Simulation summary

We ran SevenNet-l3i5+D3(BJ) (machine-learned potential) on ScInO₃ (P3m1) and found that its volume is 11.9 Å³ per atom.
We ran PBEsol on epsilon-HFeO2 (Pmn21) and found that its magnetic moment is 0.25 μB per atom.
When W₃Ge₂Si₄ (Cm) is calculated with optB86b-vdW (remark: doubtful), the density of states within about 0.2 eV of the Fermi level is 0.114 states/eV per atom.
We ran PBEsol+U on CeSrO₃ (P3m1) (-2% biaxial strain in the (0001) plane) and found that its energy relative to the unstrained cell is 9.855 meV/atom and its mean in-plane stress, positive in tension is -5.379 GPa.
When HgCdK₂I₆ (P4/mmm) (at 4.5 GPa) is calculated with PBEsol, the density of states within about 0.2 eV of the Fermi level is 0.141 states/eV per atom.
We ran PBEsol on MoHfC₂ (P4/mmm) and found that its formation energy is -0.47 eV per atom.
When K2Ni3SbO8 (R-3m) is calculated with PBEsol, the magnetic moment is 0.21 μB per atom.
When PbSiGe₂ (R3m) (on the lattice of SnSiGe2) is calculated with LDA, the density of states within about 0.2 eV of the Fermi level is 0.082 states/eV per atom.
When TiYSc2O6 (R32) is calculated with SCAN (remark: doubtful: it includes the strain energy of another functional's geometry), the formation energy is -3.54 eV per atom.
We ran GLLB-SC on zinc-blende AlP (F-43m) (-0.8% biaxial strain in the (110) plane) (remark: doubtful) and found that its electron effective mass is 0.35 electron masses.
We ran PBE on In₂O (Pn3̄m) and found that its volume is 22.7 Å³ per atom.
We ran PBE on HgCuNa (P6̄m2) and found that its elastic constant C44 is 13.36 GPa, its Poisson's ratio (Hill average) is 0.309, its longitudinal speed of sound in a polycrystal is 2.438 km/s, its transverse speed of sound in a polycrystal is 1.281 km/s and its elastic Debye temperature is 153.2 K.
We ran PBEsol on rutile VO₂ (+2% biaxial strain in the (001) plane) (remark: doubtful) and found that its energy relative to the unstrained cell is 10.03 meV/atom.
When CuAu-ordered GaP₀.₅As₀.₅ (P4̄m2) is calculated with HSE06, the calculated band gap is 1.90 eV. When GaP0.5As0.5 (alloy, F-43m) is measured, the band gap is 2.0 eV (300 K).
When rhombohedral perovskite NbKO₃ is calculated with PBE (remark: without LO-TO splitting), the highest zone-center phonon is 586 cm⁻¹. As measured, NbKO3 (R3m) has a highest zone-centre phonon of 600 cm⁻¹ (A1(TO) frequency).
When Ti₂OTeCl₂ (Pmm2) (on the lattice of Cr2OTeCl2) is calculated with rev-vdW-DF2, the calculated band gap is 0.00 eV.
When AlLiTe₂ (R3̄m) is calculated with PBE, the formation energy is -0.60 eV per atom.
We ran PBEsol on Y₂Cs₂S₃O (Pm) (remark: doubtful) and found that its hole mass (harmonic mean over directions) is 0.649 m_e.
We ran PBE+D3(BJ) on Bi4S3Te3 (R3m) and found that its calculated band gap is 0.30 eV. When Bi2Te1.5S1.5 (alloy, R-3m) is measured, the band gap is 0.2 eV (ARPES at 10-80 K).
We ran PBE on a sheet of Bi4S3Se3 and found that its electron affinity is 4.53 eV.
When ordered Cd₀.₅Zn₀.₅Cl₂ (C2/m) is calculated with LDA, the calculated band gap is 3.33 eV.
When Co₂V₃Si (Fd3̄m) is calculated with PBE, the volume is 12.3 Å³ per atom.
We ran MEAM (force field) on NiCoFe (P3m1) (-2% uniaxial strain along [0001]) and found that its volume is 11.2 Å³ per atom.
We ran r²SCAN on ordered NbAs₀.₂₅P₀.₇₅ (Cm) (remark: doubtful: it includes the strain energy of another functional's geometry) and found that its energy relative to the C2 order is -5.842 meV/atom.